First-principles data

MoReTe4 in P-6m2 / DFT (LDA) / electronic density of states near the Fermi level (within about 0.2 eV): 0.656 states/eV per atom / near-EF spin polarization: 9.84 % / largest atomic spin magnetic moment: 0.257 Bohr magnetons
FeSbTe4 in P2/m, +5.4% shear strain between [010] and [001] / DFT-r2SCAN / electronic density of states near the Fermi level (within about 0.2 eV): 0.494 states/eV per atom
orthorhombic NiPtMo2 in Pmmm / DFT-r2SCAN / electronic density of states near the Fermi level (within about 0.2 eV): 0.768 states/eV per atom / average Fermi velocity: 3.741 10⁵ m/s
trigonal CoCr2Mn in P3m1 / DFT-r2SCAN / electronic density of states near the Fermi level (within about 0.2 eV): 1.244 states/eV per atom / average Fermi velocity: 2.428 10⁵ m/s
orthorhombic AlTh in Cmcm / r2SCAN+rVV10 / electronic density of states near the Fermi level (within about 0.2 eV): 0.936 states/eV per atom / average Fermi velocity: 3.703 10⁵ m/s
hexagonal Ge3C in P63mc / DFT-PBE / electronic density of states near the Fermi level (within about 0.2 eV): 0.173 states/eV per atom
gamma-nickel / DFT (LDA) / electronic density of states near the Fermi level (within about 0.2 eV): 1.667 states/eV per atom / average Fermi velocity: 2.865 10⁵ m/s / near-EF spin polarization: -79.65 % / largest atomic spin magnetic moment: 0.650 Bohr magnetons [experimental value: ordered moment = 0.6 μB (for Ni, reduced to saturation at 0 K)]
Hf2Zr2CN3 in R3m, +3% uniaxial strain along [0001], other dimensions held / DFT-PBEsol / electronic density of states near the Fermi level (within about 0.2 eV): 0.280 states/eV per atom / energy difference ΔE with respect to the unstrained lattice: 14.34 meV per atom / uniaxial stress (tension positive): 13.02 GPa
cubic SnGaNiMn in F-43m / DFT-PBE / electronic density of states near the Fermi level (within about 0.2 eV): 0.488 states/eV per atom / average Fermi velocity: 4.084 10⁵ m/s / near-EF spin polarization: -13.56 % / largest atomic spin magnetic moment: 3.449 Bohr magnetons
tetragonal MnCo3Fe4 in P4/mmm / AM05 / electronic density of states near the Fermi level (within about 0.2 eV): 0.962 states/eV per atom / near-EF spin polarization: -8.20 % / largest atomic spin magnetic moment: 2.672 Bohr magnetons
Hg2SeTe in R-3m / vdW-DF / electronic density of states near the Fermi level (within about 0.2 eV): 0.627 states/eV per atom / average Fermi velocity: 4.652 10⁵ m/s
bcc tungsten / optB86b-vdW / electronic density of states near the Fermi level (within about 0.2 eV): 0.462 states/eV per atom / average Fermi velocity: 8.248 10⁵ m/s / Voigt–Reuss–Hill shear modulus: 151.2 GPa / Hill-averaged Young's modulus: 392.2 GPa / elastic tensor component C11: 543.8 GPa / elastic tensor component C12: 211.4 GPa [experimental value: shear modulus = 160 GPa (bcc, polycrystal), Young's modulus = 406 GPa (bcc, 298 K), C11 = 501 GPa (cubic, single crystal, 293 K), C12 = 204.4 GPa (single crystal, 300 K)]
trigonal ordered ZrS1.5Te0.5 in P3m1 / PBE+D3(BJ) / electronic density of states near the Fermi level (within about 0.2 eV): 0.501 states/eV per atom
monoclinic ordered Si0.75Sn0.25 in Cm / DFT-PBEsol / electronic density of states near the Fermi level (within about 0.2 eV): 0.431 states/eV per atom
cubic SnAgCoMn in F-43m, ε_[111] = +1.6%, uniaxial / WC / electronic density of states near the Fermi level (within about 0.2 eV): 0.797 states/eV per atom / average Fermi velocity: 3.715 10⁵ m/s / near-EF spin polarization: -37.02 % / largest atomic spin magnetic moment: 3.402 Bohr magnetons
TaNi3 in Fm-3m / DFT-r2SCAN / electronic density of states near the Fermi level (within about 0.2 eV): 1.082 states/eV per atom / average Fermi velocity: 2.694 10⁵ m/s